First-principles data

Compound, Space group, System, Method, Result, observed
YGeTe3, R-3, -, optB86b-vdW, average volume per atom 33 Å³/atom, -
SbSCl, Pna21, -, derived from G0W0 from r2SCAN (with r2SCAN's spin-orbit coupling added), computed distance of the quasiparticle gap (G₀W₀ with SOC) from 1.7 eV 0.93 eV, -
Ba3CaMoO7, P2/m, -, "r2SCAN with independent particles and HSE06's gap, at long wavelengths", static birefringence Δn (IPA) 0.022; zero-frequency IPA refractive index n(0) 2.10, -
ScTiTaO6, Pc, -, r2SCAN meta-GGA, average volume per atom 11 Å³/atom, -
InCd2Dy, P4/mmm, -, "PBEsol, at 300 K with vibrations", atomic volume at 300 K with phonon contributions (PBEsol) 23.20 Å³/atom, -
monticellite (CaMgSiO4), Pnma, -, "a learned potential, at 300 K with vibrations, on a structure that the potential relaxed and DFT didn't", volume at 300 K from a machine-learned potential including vibrational effects 12.20 Å³/atom, volume = 12.20 Å³/atom (diffraction)
Nb3Ga3Si2O13, P-62m, -, r2SCAN with independent particles and HSE06's gap, independent-particle electronic dielectric constant 5.24; theoretical maximum solar cell efficiency for a film 500 nm thick 10.8 %; linear absorption coefficient at a wavelength of 589 nm 0.00 per μm, -
SnMgLi2Te4, I-4, -, HSE06 hybrid DFT, computed band gap 2.0 eV, -
CuSrAs, P63/mmc, -, HSE06 hybrid DFT, average volume per atom 23 Å³/atom, -
WHgO4, P2/c, -, G0W0 with spin-orbit coupling, computed band gap 3.4 eV, -
Nb6Zr3Ge2C7, R-3m, pair: Nb Zr, a learned potential, lowest antisite-pair formation energy from a machine-learning interatomic potential -0.11 eV; relative energy of the lowest alternative ordering in a small cell (MLIP) -2 meV/atom, -
ilmenite-type ZnGeO3, R-3, -, HSE06 hybrid DFT, computed band gap 4.4 eV, -